Calculated properties

Compound  Symmetry  System  Theory  Remark  Result  experimental value
IrSe₂  #62  -  optB86b-vdW  -  heat of formation -0.32 eV atom⁻¹  -
Na₃WO₄Cl  #129  -  vdW-DF2  -  a 7.585 Å; unit cell dimension c 5.394 Å  a = 7.518, c = 5.36 Å (293 K, diffraction)
L12 ZrRh₃  -  -  r2SCAN+D4  -  bulk modulus K 236 GPa  -
AlSb  #216  -  RPBE  -  top Γ-point phonon frequency ν_max with the long-range dipole-dipole (LO-TO) correction 316 cm⁻¹; Γ-point LO phonon wavenumber 316 cm⁻¹  zone-centre LO phonon 10.2 THz
Er  P63/mmc  -  r2SCAN+D3  -  mean atomic volume 30.5 Å³/atom  volume 30.64 Å³/atom (diffraction)
zircon-type TmPO₄  -  -  revTPSS  -  bulk modulus K 151 GPa  bulk modulus 135 GPa (zircon, high-pressure powder XRD)
rocksalt EuTe  -  -  r2SCAN+D4  without LO-TO splitting  highest phonon wavenumber at q = 0 (without LO–TO splitting) 113 cm⁻¹  EuTe (Fm-3m): highest zone-centre phonon 109.5 cm⁻¹ (film, 5 K, far-infrared transmission)
CdCl2-type FeCl₂  -  -  LDA  -  mean atomic volume 18.7 Å³/atom  volume 21.91 Å³/atom (diffraction)
LBO (LiB₃O₅)  -  at the r²SCAN equilibrium geometry  B3LYP  -  calculated electronic band gap 8.68 eV  band gap 7.78 eV (298 K, direct)
LiI  Fm-3m  -  PBEsol  -  heat of formation -1.22 eV atom⁻¹  formation enthalpy -270.3 kJ/mol (cubic, 298 K)
HoPO4  I41/amd  -  RPBE  -  stiffness matrix element C33 338 GPa; stiffness matrix element C44 66.4 GPa; stiffness matrix element C66 19.6 GPa  -
rutile-type FeF₂  -  -  B3LYP  -  calculated electronic band gap 3.84 eV  -
half-Heusler MnPtSn  -  -  revPBE+D3  -  mean atomic volume 19.2 Å³/atom  volume 20.47 Å³/atom (diffraction)
SrGa₂S₄  #70  at the r²SCAN equilibrium geometry  mBJ  -  calculated electronic band gap 4.10 eV  band gap 4.4 eV (orthorhombic)
GdFe3(BO3)4  R32  -  BEEF-vdW  -  spin magnetic moment of Gd 6.84 Bohr magnetons; spin magnetic moment of Fe 3.83 Bohr magnetons  -
KSi₂P₃  #15  -  PBE0  -  heat of formation -0.41 eV atom⁻¹  -